Compound, Space group, Case, Method, Remark, Result, expt.
ThCr2Si2-type BaRh2As2, I4/mmm, "P substituting for As, 1 in 10", GGA-PBEsol, -, density of states N(E) averaged over approximately E_F ± 0.4 eV 0.640 states/eV per atom, -
BaPbRuSnO6, I-4, -, MACE-MPA-0 (machine-learned potential), doubtful: the cell and its end members may not have kept one structure, mixing energy relative to Pb2RuSnO6 and Ba2RuSnO6 in the I4/m structure 6.441 meV/atom, -
hexagonal sodium antimonide (10-10) surface, "P6_3/mmc, hexagonal", 9.3 Å film, GGA-PBE, -, nearest-neighbor distance averaged over all atoms 2.985 Å; height difference between the highest and lowest nuclei in the film 7.606 Å; minimum distance between any two atoms 2.890 Å, -
Bi4Te2Se, "R-3m, rhombohedral", -, HSE06, -, calculated bandgap energy 0.2 eV, -
HfZrN2, "P-6m2, hexagonal", "neutral V_N center, 36-atom cell", GGA-PBEsol, -, density of states N(E) averaged over approximately E_F ± 0.4 eV 0.277 states/eV per atom, -
CsOs2O6, "I4_1/amd, tetragonal", "neutral V_O center, 36-atom cell", r²SCAN, -, density of states N(E) averaged over approximately E_F ± 0.4 eV 0.530 states/eV per atom, -
In5AlN2Sb4, "Pm, monoclinic", "neutral V_N center (site 1 of 2), 24-atom cell, from the pure elements", GGA-PBE, -, ΔE_f -0.3 eV, -
Ta2O5 (tantalum pentoxide), "Pmmn, orthorhombic", -, PET-MAD-S 1.6 (machine-learned potential), -, V/N 14 Å³ per atom, Ta2O5 (Pmmm): volume = 12.73 Å³/atom (diffraction)